How well do first-principles methods describe C5H9NO2 (P212121)?

Volume
- measured: 8.85 Å³/atom (293 K, diffraction)
- measured: 7.97 Å³/atom (diffraction)
- calculated, r2SCAN+rVV10: 7.65 Å³/atom